With r2SCAN, we obtain for Co1 Li2 Na3 O4 (Pmn21) a net magnetization of 0.00 μB/atom.
With PBE, we obtain for Ag1 Cd2 Zn1 (Fm-3m) a calculated E_gap of 0.00 eV.
Calculations on ordered NiZr0.5Ti0.5O3 (R3) with rigid-ion Morse (force field) yield an elastic stiffness constant C44 of 57.19 GPa, a Poisson's ratio (Voigt–Reuss–Hill average) of 0.304, a polycrystalline longitudinal sound velocity of 7.034 km/s, a S-wave velocity of the polycrystalline material of 3.734 km/s and a θ_D from elastic constants of 557.9 K.
With PET-MAD-S 1.6 (machine-learned potential), we obtain for F1 N1 Ni2 (P-4m2) a lowest Γ-point phonon frequency excluding acoustic modes (imaginary reported as negative) of 184.8 cm-1.
With PBEsol, we obtain for CsInCl4 (P42/nmc) (at 4 GPa) (remark: doubtful) a reciprocal of the direction-averaged inverse hole effective mass of 1.128 m_e.
With PBEsol, we obtain for PbMgCdSn2S5 (Amm2) (remark: doubtful: it includes the strain energy of another functional's geometry) a ΔH_f of -0.71 eV atom⁻¹.
With PBEsol, we obtain for Hf1 N1 (P63/mmc) (NiAs-type starting geometry) (remark: doubtful) a mean carrier speed at the Fermi energy of 5.599 10⁵ m/s.
Calculations on O2 Pb1 Sr1 (P4/mmm) with PBE yield an elastic stiffness constant C13 of 49.03 GPa, an elastic stiffness constant C33 of 164.9 GPa, an elastic stiffness constant C44 of 42.76 GPa, a Poisson's ratio (Voigt–Reuss–Hill average) of 0.265, a polycrystalline longitudinal sound velocity of 4.496 km/s and a S-wave velocity of the polycrystalline material of 2.543 km/s.
With PBEsol, we obtain for Co1 La1 O3 (Imma) (-4.5% (010) biaxial strain, out-of-plane dimension fixed) a calculated E_gap of 0.00 eV. In the lab, unstrained Co1 La1 O3 (rhombohedral distorted perovskite, R-3c) shows a band gap of 0.6 eV.
With PBEsol, we obtain for Al1 In2 O6 Sc1 (R3) (+3% strain along [1-100], no Poisson relaxation) a strain-induced change in total energy of 9.392 meV per atom and a tension-positive uniaxial stress of 9.155 GPa.
With r2SCAN, we obtain for Al1 O6 Y3 (R3) an elastic stiffness constant C33 of 183.3 GPa, an elastic stiffness constant C44 of 77.10 GPa, a Poisson's ratio (Voigt–Reuss–Hill average) of 0.297, a polycrystalline longitudinal sound velocity of 7.022 km/s, a S-wave velocity of the polycrystalline material of 3.776 km/s and a θ_D from elastic constants of 539.3 K.
With revPBE, we obtain for half-Heusler HfPdSn a G_Hill of 56.35 GPa, an E_Hill of 145.7 GPa, an elastic stiffness constant C11 of 177.1 GPa, an elastic stiffness constant C12 of 87.29 GPa and an elastic stiffness constant C44 of 65.56 GPa.
With PBEsol, we obtain for pyrite-type RuO2 (under 3 GPa) a mean atomic volume of 9.2 Å³ per atom. As measured, RuO2 (P42/mnm) at ambient pressure has a volume of 10.45 Å³/atom (diffraction).
Calculations on Li2 Mg1 Mn3 O8 (R-3m) (uniaxial strain ∥ [0001]: -2.4%) with r2SCAN yield a maximum atom-resolved spin moment of 2.869 μ_B. When unstrained Li2 Mg1 Mn3 O8 (cation-ordered cubic spinel, P4332) is measured, the ordered moment is 3 μB (powder, for Mn, 1.8 K, SQUID magnetisation isotherm up to 7 T).
With PET-MAD-S 1.6 (machine-learned potential), we obtain for Cu2ZnSnS4 (I-42m) a ΔH_f of -0.60 eV atom⁻¹. In experiments on Cu2ZnSnS4 (I-4), the formation enthalpy is -468 kJ/mol (at 298 K, by reaction calorimetry from simple sulphides).
With PBEsol, we obtain for As6 Ga2 In5 P1 (R3m) ((0001)-plane biaxial strain: +0.75%) a mean atomic volume of 26.5 Å³ per atom.
With PBEsol, we obtain for Ag1 Br2 K1 (P-3m1) (same cell size and shape as KAgCl2) a reciprocal of the direction-averaged inverse hole effective mass of 0.825 m_e.
Calculations on an ultrathin sheet of Cl2 Co1 (biaxial strain ε_∥ = +1.2%) with PBEsol yield a maximum atom-resolved spin moment of 2.529 μ_B.
Calculations on an ultrathin sheet of ordered Sn0.5Ge0.5S0.5Se0.5 (+1% uniaxial strain along the shortest lattice vector) with PBEsol (remark: doubtful: the k-points may have missed a band edge, or a crossing of bands) yield an electron affinity of 3.73 eV.
Calculations on ordered Hf0.5Zr0.5NbO4 (P-4m2) ((001)-plane biaxial strain: +1%) with PBE yield a calculated E_gap of 0.00 eV.
Calculations on In2AlAs2Sb (Imm2) (+1.2% biaxial strain in the (010) plane) with PBEsol yield a longest center-to-vertex distance in the Sb coordination polyhedron of 2.792 Å and a lattice strain perpendicular to the (010) planes of -0.777 %.
Calculations on cubic Rb2PtI6 ((001)-plane biaxial strain: +1.5%) with r2SCAN yield a strain-induced change in total energy of 0.786 meV per atom and a ⟨σ_∥⟩ (tension positive) of 0.200 GPa.
With PBE, we obtain for As4 Mg3 Pd3 (P-43m) (remark: doubtful) a density of states N(E) averaged over approximately E_F ± 0.2 eV of 0.560 states/eV per atom.
Calculations on Cs1 Mo1 O8 W1 Y1 (P3m1) with CHGNet 0.3.0 (machine-learned potential) yield an elastic stiffness constant C44 of 6.15 GPa, a Poisson's ratio (Voigt–Reuss–Hill average) of 0.266, a polycrystalline longitudinal sound velocity of 2.569 km/s, a S-wave velocity of the polycrystalline material of 1.450 km/s and a θ_D from elastic constants of 169.2 K.
With PBEsol, we obtain for TiO2 (Pbcn) (on the lattice of GeO2) an average nearest-neighbour interatomic distance of 1.831 Å and a Ti-site bond length averaged over the 6 nearest neighbours of 1.910 Å.
With PBE, we obtain for Cs6ZnSnS6 (Cm) (remark: doubtful: it includes the strain energy of another functional's geometry) a ΔH_f of -1.04 eV atom⁻¹.
Calculations on ordered LiFeP0.5As0.5 (P4mm) ((110)-plane biaxial strain: +2%) with PBEsol yield a unit-cell parameter a of 3.730 Å, a lattice parameter c of 6.106 Å, a theoretical density of 4.527 g/cm^3, an average nearest-neighbour interatomic distance of 2.392 Å, a smallest first-neighbour distance of lithium of 2.710 Å and a longest center-to-vertex distance in the Li coordination polyhedron of 2.844 Å.
Calculations on ordered Cd0.5Zn0.5O (P3m1) ((0001)-plane biaxial strain: -1%) with PBEsol yield a unit-cell parameter a of 3.351 Å, a lattice parameter c of 17.04 Å, a theoretical density of 6.306 g/cm^3, an average nearest-neighbour interatomic distance of 2.044 Å, a smallest first-neighbour distance of cadmium of 2.158 Å and a longest center-to-vertex distance in the Cd coordination polyhedron of 2.197 Å.
With PBE, we obtain for ordered In0.25Ga0.625Al0.125N (Cm) ((100)-plane biaxial strain: +4.5%) a reciprocal of the direction-averaged inverse hole effective mass of 0.269 m_e, a strain-induced change in total energy of 47.30 meV per atom and a ⟨σ_∥⟩ (tension positive) of 12.19 GPa.
With PBE+D3(BJ), we obtain for ordered Ge0.25Si0.75O2 (C2/m) a calculated E_gap of 3.68 eV.
Calculations on Co1 Mn2 Ni1 (Pmmm) (+2.25% (100) biaxial strain, out-of-plane dimension fixed) with WC yield a net magnetization of 0.27 μB/atom.
Calculations on Br4 Cu1 K1 Rb1 (I-4m2) with PET-OMat-S (machine-learned potential) yield a ΔH_f of -1.16 eV atom⁻¹.